First-principles data

According to r2SCAN, Hg<sub>6</sub>Cd<sub>2</sub>Se<sub>3</sub>STe<sub>4</sub> (Pm, No. 6) has a cell volume per atom of 31.9 A^3/atom.

At the HSE06 level, the (001) surface of LiYS2 (I41/amd) (11.0 Å film) shows a computed energy band gap of 2.74 eV.

At the mBEEF level, Sn incorporated on the Bi sublattice (SnBi) in wurtzite InBi (1 out of 18) shows a substitutional energy of 0.34 eV.

According to LDA, a neutral vacant Cd site (VCd) (site 6 of 6) in MgCd<sub>6</sub>Se<sub>6</sub>Te (R3m, No. 160) (pure-element reservoirs, 42-atom supercell) (remark: doubtful: it includes the strain energy of another functional's geometry) has a formation enthalpy of 3.62 eV.

According to r2SCAN, a (010) slab of Mo<sub>3</sub>CoNi<sub>2</sub>Si<sub>3</sub> (Imm2, No. 44) (t<sub>film</sub> = 6.1 Å) has a work function φ of 4.76 eV.

At the r2SCAN level, a neutral Ta-on-Nb antisite defect (TaNb) in Ti<sub>2</sub>Ta<sub>5</sub>Nb (I4/mmm, No. 139) (pure-element reservoirs, 32-atom supercell) shows a formation enthalpy of 0.01 eV.

At the HSE06+D3 level, Bi<sub>2</sub>OS<sub>2</sub> (C2/m, No. 12) shows a computed energy band gap of 2.11 eV. In experiments on Bi2OS2 (tetragonal layered, CeOBiS2 type, P4/nmm), the band gap is 0.99 eV (powder, diffuse reflectance).

According to r2SCAN+rVV10, TaSn3Te5SSe2 (Pm) has an electronic density of states near the Fermi level (within about 0.4 eV) of 0.348 states/eV per atom and an excess enthalpy over a mechanical mixture of Pm TaSn<sub>3</sub>S<sub>6</sub>Se<sub>2</sub> and Pm TaSn<sub>3</sub>Te<sub>6</sub>Se<sub>2</sub> of -3.252 meV per atom.

At the HSE06 level, the (100) surface of HgP2 (Pna21) (14.7 Å film) shows a computed energy band gap of 1.89 eV.

At the BLYP level, a (010) slab of Bi<sub>3</sub>AsTe<sub>3</sub> (P2<sub>1</sub>/m, No. 11) (t<sub>film</sub> = 6.5 Å) shows a work function φ of 3.75 eV.

At the HISS level, BaAl<sub>4</sub>O<sub>7</sub> (P6<sub>3</sub>/m, No. 176) shows a computed energy band gap of 7.39 eV.

At the PBEsol level, Cd incorporated on the Sr sublattice (CdSr) in infinite-layer SrCuO<sub>2</sub> (1 out of 8) shows a length of lattice vector a of 3.877 Å, a cell length c of 3.384 Å, an average distance from the dopant site to its 8 nearest neighbors of 2.516 Å and a ΔV/V (per-atom volumes) of -1.548 %.

At the LDA level, Zr incorporated on the W sublattice (ZrW) in W<sub>3</sub>Ru (Pm-3n, No. 223) (1 out of 24) (remark: doubtful: it includes the strain energy of another functional's geometry) shows a substitutional energy of -0.18 eV.

According to r2SCAN, Si<sub>2</sub>GeSn (Ama2, No. 40) has a length of lattice vector a of 4.049 Å, a unit-cell edge length b of 11.61 Å, a cell length c of 8.224 Å, a density ρ of 4.251 g/cc, a mean distance to the closest neighbouring atom of 2.458 Å and an average bond length from Ge to its 4 closest atoms of 2.491 Å.

At the PBEsol level, a (100) slab of LaPd<sub>7</sub>As<sub>2</sub> (I4/mmm, No. 139) (t<sub>film</sub> = 4.1 Å) shows a computed energy band gap of 0.00 eV.

At the r2SCAN+SOC level, the (100) surface of La4Ag3Sn (I4/mmm) (8.1 Å film) shows a work function φ of 3.10 eV.

According to r2SCAN+SOC, TaMo4S10 (Cm) has an electronic density of states near the Fermi level (within about 0.4 eV) of 0.205 states/eV per atom.

At the r2SCAN level, a neutral vacant Mn site (VMn) in HgMnF<sub>6</sub> (R-3, No. 148) (supercell of 32 atoms) shows a mean outward relaxation of the nearest neighbours around the defect of 0.315 Å and a largest displacement magnitude among host-lattice atoms of 0.375 Å.

According to PBEsol, Sr incorporated on the Rh sublattice (SrRh) in WRh<sub>3</sub> (P6<sub>3</sub>/mmc, No. 194) (1 out of 18) has an electronic density of states near the Fermi level (within about 0.4 eV) of 0.773 states/eV per atom.

At the r2SCAN level, the (010) surface of BiSeI (Pnma) (8.5 Å film) shows a VBM depth below vacuum of 6.12 eV. Experimentally, BiSeI (Pnma) has an ionisation energy of 6.3 eV (approximate, BiOI contamination on sample surface).

According to OFR2, a (100) slab of Zr<sub>3</sub>CoGe<sub>2</sub> (Pnma, No. 62) (t<sub>film</sub> = 10.6 Å) has an electronic density of states near the Fermi level (within about 0.2 eV) of 0.721 states/eV per atom.

At the r2SCAN level, the (100) surface of CaHf2Ir2 (I4/mmm) (8.8 Å film) shows a computed energy band gap of 0.00 eV.

At the PBEsol level, the (311) surface of VPt3 (Pm-3m) (3.5 Å film) shows a mean distance to the closest neighbouring atom of 2.526 Å, a vertical distance between the film's topmost and bottommost nuclei of 2.325 Å and a shortest nearest-neighbor distance of 2.469 Å.

At the r2SCAN level, Mo incorporated on the Sn sublattice (MoSn) in Sn<sub>2</sub>TiO<sub>4</sub> (P4<sub>2</sub>/mbc, No. 135) (1 out of 8) shows a substitutional energy of 2.09 eV.